Benchmark for hexagonal LuFeO3 (P63cm)

### Lattice constant c
| source | value | notes |
|---|---|---|
| PBE | 11.39 Å | calculated |
| experiment | 11.634 Å | hexagonal |

### Lattice constant a
| source | value | notes |
|---|---|---|
| PBE | 6.048 Å | calculated |
| experiment | 5.965 Å | - |
| experiment | 5.993 Å | hexagonal |